1. bimolecular gas-phase addition step SiH$_4$ + MoO$_2$F$_2$ → Mo(SiH$_3$O)(OH)F$_2$: ωB97X-D3(BJ) H-Si distance (broken bond, in the product) 4.73 Å, H-Si Mayer bond order (broken bond, in the product) 0.00, H-O distance (new bond in the product) 0.97 Å, H-O Mayer bond order (new bond in the product) 0.94, Si-O distance (new bond in the product) 1.66 Å, Si-O Mayer bond order (new bond in the product) 1.01
2. gaseous Si(OMe)3(OAc), name: (acetato)trimethoxysilane: B2GP-PLYP-D3(BJ)//ωB97X-D3(BJ) (remark: not checked against measurements; the ion is at best metastable) adiabatic electron affinity -0.54 eV, anion vertical detachment energy 1.80 eV
3. the gas-phase dissociative ionization e⁻ + TiCl3(OSiH3) → TiCl2(OSiH3)⁺ + Cl + 2 e⁻: B2GP-PLYP-D3(BJ)//ωB97X-D3(BJ) (remark: not checked against measurements) thermochemical threshold energy at 0 K 12.22 eV
4. a-InGaO (In:Ga = 1:1), In atom (neighbours O at 2.11, 2.17, 2.20, 2.22, 2.22 and 2.22 Å; nearest metal Ga at 3.02 Å; 5.08 Å from the defect) at an O vacancy (charge +1; the missing O was bonded to 1 In and 2 Ga; nearest metals Ga at 1.8 Å, Ga at 1.9 Å, In at 2.3 Å, In at 3.5 Å and Ga at 3.6 Å): LAK on r2SCAN geometries (remark: a learned potential made the glass; this form is never the stable one in HSE06) net s spin on the atom (in its PAW sphere) 0.002 electrons, net p spin on the atom (in its PAW sphere) 0.001 electrons, net d spin on the atom (in its PAW sphere) 0.001 electrons
5. RbAu4In6 (P-6m2): r²SCAN lattice constant a 8.155 Å, lattice constant c 4.507 Å [experiment: a = 8.079, c = 4.486 Å (293 K, diffraction)]
6. amorphous Ga$_2$O$_3$ (a-Ga$_2$O$_3$), O atom (bonded to 3 Ga; 2.91 Å from the defect) at an O vacancy (charge 0; the missing O was bonded to 3 Ga; nearest metals Ga at 1.4 Å, Ga at 1.5 Å, Ga at 2.3 Å, Ga at 3.2 Å and Ga at 3.6 Å): r²SCAN (remark: such values missed their lab check; a learned potential made the glass; the sign means little, as η is near 1) quadrupole coupling C_Q of ¹⁷O 5.10 MHz, field-gradient asymmetry η 0.93
7. bare Co(0001), reaction MoO2Br2 → MoOBr2* + O*, 0.84 nm² cell: r2SCAN+rVV10 (remark: this method missed its lab check on barriers; from a constrained structure, not a true saddle; the adsorbed molecule has a nearly broken bond) activation barrier (from the adsorbed state) 0.73 eV
8. Ru (P6$_3$/mmc), tin impurity atom on the (0001) facet, dense-packed B step with triangular microfacets, non-reconstructed (01$\bar{1}$9) vicinal with an A-B-A-B step sequence and 10.5 Å mean step spacing, hcp-site Sn_ad on the terrace, one every 8.1 Å of step: GGA-PBEsol height above the unrelaxed terrace 2.10 Å, shortest Sn-Ru distance 2.68 Å
9. the second transition state in the aqueous cleavage of the Si-N bond of Si(NH2)3-NHSiH3 (a cluster model of silicon nitride) by HF2⁻, 3 further explicit waters, etchant at 1 mol/L, associative path; at this point: H transfer: B3LYP-D4/C-PCM Si-N distance (bond to the leaving group) 1.837 Å, magnitude of the imaginary frequency 251 cm-1
10. the reaction Si3H8* → SiH3SiH2SiH2* + H* on Si-terminated tetragonal MoSi2(112) precovered with 16.9 Si per nm², 1.24 nm² cell: RPBE//rev-vdW-DF2 (remark: not checked against measurements; the surface itself rearranges; the layer rearranges into a lower form than its reference; the layer has a lower arrangement that the search missed) reaction energy (each species adsorbed separately) -1.26 eV
11. gas-phase reaction Si(CH3)3(OCH3) + HOSiH2OSiH2OH → Si(CH3)3(OSiH2OSiH2OH) + CH3OH, second reactant: a molecular model of a pair of neighbouring silanols; surface modeled: silica: ωB97X-D3(BJ) Si-O distance (new bond in the first product) 1.66 Å, Si-O Mayer bond order (new bond in the first product) 1.02, Hirshfeld charge on the Si at the reaction site in the first product 0.45 e, H-O distance (new bond in the second product) 0.96 Å, H-O Mayer bond order (new bond in the second product) 0.98
12. gaseous IrF, name: iridium monofluoride: ωB97X-D3(BJ) Hirshfeld charge on the Ir atom 0.23 e, Hirshfeld charge on the F atom -0.23 e, Hirshfeld spin population on the Ir atom 1.89, Hirshfeld spin population on the F atom 0.11
13. atomic H adsorbed on amorphous SiO2 with 2.1 OSiMe3 and 2.1 OH per nm², coverage 0.69 per nm²: ωB97M-V//r2SCAN+rVV10 (remark: not checked against measurements; one small patch, and a learned potential made the glass; the surface is metastable, as it has a lower form; at best metastable, as a reacted form is lower in r2SCAN+rVV10) adsorption energy (negative if bound) 0.03 eV, adsorption energy (against half a free H2 molecule) 2.39 eV
14. the gas-phase dissociation ZnH(OMe)⁺ → ZnH⁺ + OCH3: ωB97M-V//ωB97X-D3(BJ) (remark: not checked against measurements) dissociation energy at 0 K 2.16 eV
15. Mo(CH$_2$CHCH$_2$)$_4$* + H* → Mo(CH$_2$CHCH$_2$)$_3$* + CH$_3$CHCH$_2$* step on the (110) surface of Mo: optB88-vdW//rev-vdW-DF2 (remark: the same calculation in rev-vdW-DF2 missed its lab check; a lower path, on which other bonds change too, may exist; only an estimate, as no saddle converged; further bonds break past the saddle) activation barrier from the separately adsorbed reactants 1.55 eV
16. non-crystalline Si$_4$O$_5$N$_2$, one Cl2 molecule, guest stationary in the most stable position of one cell, its centre 2.89 Å from the nearest atom of the empty glass, nearest guest–host pair Cl–O at 3.02 Å: r2SCAN+rVV10 (remark: a learned potential made the glass; for the intact gas, which may also react with the glass) harmonic wavenumber of the guest with the glass held still (highest mode) 540 cm-1, harmonic wavenumber of the guest with the glass held still (2nd highest mode) 140 cm-1, harmonic wavenumber of the guest with the glass held still (3rd highest mode) 120 cm-1, harmonic wavenumber of the guest with the glass held still (4th highest mode) 90 cm-1, harmonic wavenumber of the guest with the glass held still (5th highest mode) 80 cm-1, harmonic wavenumber of the guest with the glass held still (6th highest mode) 40 cm-1